First-principles data

Crystal; Space group; Case; Functional; Remark; Result; observed
PbMgSe2; #122; -; r2SCAN; -; hole mass (harmonic mean over directions) 0.699 m_e; -
CdCa2PSb; #36; +1% uniaxial strain along [100]; r2SCAN; -; "hole mass (harmonic mean over directions) 0.538 m_e; energy relative to the unstrained cell 0.673 meV/atom; uniaxial stress, positive in tension 0.846 GPa"; -
Sr4Li3AgTe4F4; I-42m; -3% uniaxial strain along [110]; PBEsol; doubtful; hole mass (harmonic mean over directions) 0.496 m_e; -
LaLi2NaP2; #164; -; vdW-DF2; -; hole mass (harmonic mean over directions) 0.525 m_e; -
AuRbC2; #131; -; r2SCAN; doubtful; hole mass (harmonic mean over directions) 0.700 m_e; -
O1-NiO2; -; -; LDA; doubtful: it relaxed to a cell whose proportions differ from the given one's by over 8%; hole mass (harmonic mean over directions) 3.372 m_e; -
Li2HgGeS2Se2; Fmm2; -; PBEsol; doubtful; hole mass (harmonic mean over directions) 0.477 m_e; -
NaHSe; Ama2; -; rev-vdW-DF2; doubtful; hole mass (harmonic mean over directions) 1.009 m_e; -
C10H14O4Pt; P-1; at 2 GPa; r2SCAN+D3(BJ)-ATM+SOC; doubtful; hole mass (harmonic mean over directions) 1.900 m_e; -
C7H6N2; #4; -; rVV10; doubtful; hole mass (harmonic mean over directions) 6.605 m_e; -
C12H4Cl4S4; #14; -; rVV10; doubtful; hole mass (harmonic mean over directions) 5.428 m_e; -
Cu2SrO2; #141; -1% biaxial strain in the (100) plane; HLE16; -; hole mass (harmonic mean over directions) 1.377 m_e; -
BiInSe3; R3m; -; LDA; -; hole mass (harmonic mean over directions) 0.323 m_e; -
AgSrTeI; #129; -; r2SCAN; -; hole mass (harmonic mean over directions) 1.121 m_e; -
PdSrP2O6; #146; -; PBEsol; doubtful; hole mass (harmonic mean over directions) 3.713 m_e; -
CS2; #64; at 0.5 GPa; LDA; doubtful: it relaxed to a cell whose proportions differ from the given one's by over 8%; hole mass (harmonic mean over directions) 0.844 m_e; -
C7H7FO4; #2; -; r2SCAN+D3(BJ); doubtful; hole mass (harmonic mean over directions) 3.023 m_e; -
CO2; #64; at 1 GPa; r2SCAN; -; hole mass (harmonic mean over directions) 2.473 m_e; -
Bi2CuAgO2S2; #115; -; rev-vdW-DF2; -; "hole mass (harmonic mean over directions) 0.555 m_e; median energy of the optical transitions 3.936 eV"; -
C24H14N2O2Te2; #14; -; mBEEF; doubtful; hole mass (harmonic mean over directions) 4.939 m_e; -
HgMgSeTe; Pmn21; -; PBEsol; -; "hole mass (harmonic mean over directions) 0.399 m_e; shear modulus (Hill average) 13.85 GPa; Young's modulus (Hill average) 37.50 GPa; Poisson's ratio (Hill average) 0.354; longitudinal speed of sound in a polycrystal 3.222 km/s"; -
rhombohedral FeBiO3; #161; +3.6% shear strain between [0001] and [11-20]; PBEsol; -; "hole mass (harmonic mean over directions) 2.660 m_e; largest spin moment on one atom 3.515 μB; energy relative to the unstrained cell 1.772 meV/atom; shear stress 1.296 GPa"; FeBiO3 (R3c): ordered moment = 3.9 μB (for Fe, give or take 0.2, including the spin that spreads onto neighbouring oxygen, at 5 K, by inelastic neutron scattering, on a single crystal)
C6H3Cl3; #15; at 4 GPa; rVV10; -; hole mass (harmonic mean over directions) 1.383 m_e; -
C3H3BrN2O3; #11; -; LDA; doubtful; hole mass (harmonic mean over directions) 2.932 m_e; -
C7H5N3O6; #2; -; HSE06+D3; doubtful; hole mass (harmonic mean over directions) 6.015 m_e; -
MoCs3O3Br3; #146; -; r2SCAN; -; hole mass (harmonic mean over directions) 1.547 m_e; -
CuKRb2Cs2Sb2; #166; -; PBEsol; -; hole mass (harmonic mean over directions) 1.440 m_e; -
ZnUSr2O6; #225; -; r2SCAN; doubtful; hole mass (harmonic mean over directions) 1.281 m_e; -
C18H10Cl2O2Se2; #2; -; r2SCAN+D3(BJ); doubtful; hole mass (harmonic mean over directions) 5.750 m_e; -
Al3Ga5Se7S; #156; +4.5% shear strain between [11-20] and [0001]; r2SCAN+D3(BJ); -; "hole mass (harmonic mean over directions) 0.614 m_e; energy relative to the unstrained cell 1.248 meV/atom; shear stress 0.330 GPa"; -
ZnO; #156; +2.4% biaxial strain in the (0001) plane; BLYP; -; "hole mass (harmonic mean over directions) 0.505 m_e; energy relative to the unstrained cell 10.97 meV/atom; mean in-plane stress, positive in tension 5.481 GPa"; unstrained ZnO (P63mc): hole mass = 0.59 m_e (overall value)
MnCdS2; #8; -1% biaxial strain in the (100) plane; PBEsol; doubtful; hole mass (harmonic mean over directions) 0.844 m_e; -